DFT results

Q: What does G0W0 and the Wannier-Mott model, for the lowest exciton, which may be dark or indirect give for MgIn2S4 [Imma] (on the r2SCAN structure) (remark: with the binding by the Wannier–Mott model)?
A: The computed optical gap E_opt is 2.22 eV.

Q: What does r2SCAN with independent particles and HSE06's gap, where absorption reaches 1 per μm give for mercury indium sulfide thiospinel (using the r²SCAN-relaxed structure) (remark: by direct transitions alone, 0.29 eV above the indirect gap)?
A: The computed optical gap E_opt is 1.71 eV.
In the lab, it shows a band gap of 2.0 eV (spinel).

Task: estimate the G0W0 and the Bethe-Salpeter equation, for the lowest exciton, which may be dark or indirect result for trigonal calcium iodide [P3̄m1] (r2SCAN+rVV10 optimized structure) (remark: estimated for the indirect exciton, with the direct one at 5.93 eV).
Answer: computed optical gap E_opt 5.38 eV
In the lab, it shows a band gap of 6.0 eV.

Task: estimate the r2SCAN with independent particles and HSE06's gap, where absorption reaches 1 per μm result for Tm2CdS4 [Fd-3m] (on the r2SCAN structure) (remark: 4f levels left out).
Answer: computed optical gap E_opt 2.42 eV
As measured, it has an optical gap of 2.4 eV (spinel, approximate, optical absorption).

Task: estimate the r2SCAN+rVV10 with independent particles and HSE06's gap, where absorption reaches 1 per μm result for orthorhombic K₂AgVS₄ [Fddd] (r2SCAN+rVV10 optimized structure) (remark: by direct transitions alone, 0.12 eV above the indirect gap).
Answer: computed optical gap E_opt 2.44 eV

Q: What does r2SCAN+rVV10 with independent particles and HSE06's gap, where absorption reaches 1 per μm give for orthorhombic cesium tin iodide [Pnma] (r2SCAN+rVV10 optimized structure) (remark: it relaxed far from the starting structure)?
A: The computed optical gap E_opt is 1.12 eV.

Task: estimate the G0W0 and the Wannier-Mott model, for the lowest exciton, which may be dark or indirect result for chalcopyrite cadmium germanium phosphide [I4̄2d] (using the r²SCAN-relaxed structure) (remark: with the binding by the Wannier–Mott model).
Answer: computed optical gap E_opt 1.64 eV
Experiment gives it a band gap of 1.8 eV.

Task: estimate the r2SCAN+rVV10 with independent particles and r2SCAN+rVV10's gap, where absorption reaches 1 per μm result for chalcopyrite silver gallium telluride (r2SCAN+rVV10 optimized structure).
Answer: computed optical gap E_opt 0.98 eV
Measurements on AgGaTe2 (I-42d) find a band gap of 1.32 eV (chalcopyrite, 300 K).

Q: What does G0W0 and the Wannier-Mott model, for the lowest exciton, which may be dark or indirect give for orthorhombic BaHgS₂ [Pmc2₁] (r2SCAN+rVV10 optimized structure) (remark: with the binding by the Wannier–Mott model)?
A: The computed optical gap E_opt is 2.12 eV.

Task: estimate the G0W0 and the Bethe-Salpeter equation, for the lowest exciton, which may be dark or indirect result for tetragonal CsPb₂Br₅ (r2SCAN+rVV10 optimized structure) (remark: estimated for the indirect exciton, with the direct one at 4.64 eV).
Answer: computed optical gap E_opt 4.40 eV
Experiment gives CsPb2Br5 (I4/mcm) an optical gap of 3.4 eV (tetragonal layered, single crystal, UV-vis absorption).

Task: estimate the r2SCAN with independent particles and HSE06's gap, where absorption reaches 1 per μm result for α-zirconium tungstate (using the r²SCAN-relaxed structure) (remark: by direct transitions alone, 0.07 eV above the indirect gap).
Answer: computed optical gap E_opt 5.27 eV
Experimentally, it has an optical gap of 4.0 eV (at an unstated temperature).

Q: What does r2SCAN with independent particles and HSE06's gap, where absorption reaches 1 per μm give for YAG garnet (using the r²SCAN-relaxed structure)?
A: The computed optical gap E_opt is 6.82 eV.
Experiment gives it a band gap of 6.5 eV (garnet, 298 K).